At the PBEsol level, monoclinic PbGeCSi (Pm) (+1% biaxial strain parallel to (001)) shows a longest distance from Ge to its first shell of neighbours of 2.500 Å and a strain normal to the (001) plane of -0.311 %.
According to PBEsol, ScAlN2 (C2/m) (+4.5% shear strain between [010] and [100]) has a hole mass (harmonic mean over directions) of 0.415 m_e, an energy relative to the unstrained cell of 8.551 meV/atom and a shear stress of 6.192 GPa.
According to r²SCAN, rhombohedral chromium(III) telluride (Cr2Te3) (R-3) has a density of states within about 0.2 eV of the Fermi level of 0.206 states/eV per atom, a spin polarisation near the Fermi level of 55.18 % and a largest spin moment on one atom of 3.186 μB. As measured, Cr2Te3 (P-31c) has an ordered moment of 2.78 μB (for Cr, the largest of three Cr sites, by neutron scattering, on a single crystal).
At the RPBE level, hexagonal close-packed yttrium shows a resistivity times mean free path, ρλ (in the basal plane) of 15.22 10⁻¹⁶ Ω m² and a resistivity times mean free path, ρλ (along c) of 6.341 10⁻¹⁶ Ω m².